NbPtSi (#129)
functional: rMS-RPBEl
volume: 15.4 Å³ per atom
measured: NbPtSi (Pnma): volume 15.00 Å³/atom (diffraction)

CuHg2AlSe3S (#8)
functional: DFT-LDA
remark: doubtful: it includes the strain energy of another functional's geometry
energy of mixing from CuHg2AlS4 and CuHg2AlSe4 in the I-42m structure: 2.451 meV/atom

Zr2Si3C5 (#119)
functional: BEEF-vdW
energy of formation: -0.10 eV per atom

RbNa2CuS2 (#139)
functional: GGA-PBEsol
volume: 26.7 Å³ per atom